compound, symmetry, system, theory, volume per atom [Å³/atom], experimental value
scandium lead niobium oxide ScPb2NbO6, No. 25, -, SevenNet-0+D3(BJ) (machine-learned potential), 14.1, -
indium gallium aluminum nitride InGa3Al2N6, No. 8, +1% uniaxial strain along [010], DFT (PBE), 12.1, -
tungsten molybdenum nitride WMo2N3, No. 36, -, DFT (r2SCAN), 10.0, -
FeNi5, P-3m1, -, SevenNet-l3i5 (machine-learned potential), 10.9, -
titanium tantalum vanadium carbide TiTa2V5C4, No. 156, -4.5% biaxial strain in the (0001) plane, MACE-MPA-0 (machine-learned potential), 11.2, -
W (tungsten), No. 229, +2% biaxial strain in the (001) plane, DFT (PBEsol), 16.1, "unstrained W (Im-3m): volume 15.85 Å³/atom (298 K, diffraction)"
Sc2InGaO6, Cm, +1.2% biaxial strain in the (001) plane, DFT (PBEsol), 12.0, -
RbLaTi2S6, P4/mmm, -, SevenNet-l3i5 (machine-learned potential), 22.2, -